Computed values

| crystal | space group | theory | volume [Å^3/atom] | experimental value |
|---|---|---|---|---|
| hexagonal TiTa2C3 | P6_3/mmc | r2SCAN | 11 | - |
| tetragonal ZnGeN2 | P-42c | r2SCAN | 11 | ZnGeN2 (Pna21): volume = 11.40 Å³/atom (diffraction) |
| orthorhombic BaBiO2Br | Cmcm | PBE | 24 | - |
| trigonal BaMg2P2 | P-3m1 | HSEsol | 24 | - |
| monoclinic LaSBr | P2_1/c | r²SCAN+D4 | 30 | - |
| rhombohedral MnFe2O4 | R3m | r2SCAN | 11 | MnFe2O4 (Fd-3m): volume = 10.96 Å³/atom (diffraction) |
| trigonal Li2CoCrO4 | P3m1 | r²SCAN+U | 8 | - |
| Na2ICl3 | R-3m | r2SCAN | 28 | - |
| rhombohedral K5CuSb2 | R-3m | PBE | 37 | - |
| trigonal Ba8Co6Nb2O23 | P-3m1 | r²SCAN+U | 14 | - |
| monoclinic K2HfZr3O9 | P2_1/m | r2SCAN | 15 | - |
| tetragonal CaYbS2 | P4/mmm | r2SCAN | 22 | - |
| HfGe2 | Cmcm | r2SCAN | 18 | volume = 18.03 Å³/atom (diffraction) |
| Cs2Np3O11 | P4mm | r2SCAN | 19 | - |
| LuCoGaGe | Cmcm | r2SCAN | 17 | - |
| Ba2Co2O5 | Pba2 | r²SCAN+U | 16 | - |
| orthorhombic K2CoO2 | Ibam | r2SCAN | 17 | - |
| hexagonal SrNb2O6 | P6_3/m | r2SCAN | 15 | SrNb2O6 (P21/c): volume = 13.18 Å³/atom (diffraction) |
| CsMnSbAs | I4/mmm | r2SCAN | 32 | - |
| tetragonal Y3Mn2CoSi3 | P4/nmm | r2SCAN | 19 | - |
| orthorhombic BaIn2Se4 | Cccm | r2SCAN | 32 | - |
| hexagonal RbPd3Pb2 | P6/mmm | r2SCAN | 24 | - |
| orthorhombic SrMn2O8 | Fddd | r²SCAN+U | 15 | - |
| KMgCl3 | Pnma | r2SCAN | 24 | - |